compound & space group & case & functional & remark & result \\
\hline
Sr16Ag2Zr3Ti11O48 & P1 & - & r2SCAN, without spin-orbit coupling, over all directions & - & electron effective mass 0.96 m0 \\
RbMo2O4 & P2_1/m & - & r2SCAN & - & total magnetic moment per atom 0.0 μB/atom \\
(C$_{16}$H$_{17}$ONSe)(C$_{16}$H$_{17}$O$_2$N) & P1 & (011) facet & r2SCAN+D4 & - & surface energy 0.1 J/m² \\
Pb$_3$TaF$_{11}$ & Cmcm & element: F, temperature: 800, vacancies: 0 & PET-MAD corrected by r2SCAN+rVV10, by classical dynamics & - & log₁₀ D*_F (800 K, perfect crystal, MD with DFT-corrected potential, value or upper limit) -5.54 cm²/s; log σ$_{ion}$ (or upper bound) for F in the ideal lattice at T = 800 K -0.58 log₁₀ of S/cm; activation energy of fluorine self-diffusion in the defect-free crystal from molecular dynamics with a DFT-corrected interatomic potential 0.35 eV \\
diopside (CaMgSi2O6) & C2/c & - & a hybrid's calculation of manganese's light (HSE06 ΔSCF on r2SCAN+U's structure, scaled to measurement) & - & Mn²⁺ emission energy 1.81 eV \\
V4Mn3Cu & Pmma & - & r2SCAN & - & atomic volume 13 Å³/atom \\
Mn2Co3As & P-3m1 & - & r2SCAN & - & incompressibility 203 GPa \\
(0001)-oriented Ca$_3$Ni$_3$Au$_2$ surface & R-3m & no spin & r2SCAN & - & surface energy 0.8 J/m² \\
CuCrO4 & Imma & - & r2SCAN+U & - & incompressibility 60 GPa \\
LuAl$_{23}$B$_{48}$ & R-3m & - & PBEsol & - & ΔE$_f$ -0.1 eV per atom \\
Ca3N22 & Cmmm & - & r2SCAN & with most of the surface rearranged & ⟨γ⟩_Wulff 0.16 J/m²; relative area of the most exposed facet family in the Wulff construction 62 %; flatness of the Wulff construction 1.18; elongation of the crystal's equilibrium form 1.37; formation energy E$_f$ of 5 nm NPs -0.152 eV per atom \\
Ba$_2$NiHfO$_6$ & P-3m1 & - & r2SCAN+U & - & shear modulus μ 39 GPa; E-modulus 100 GPa \\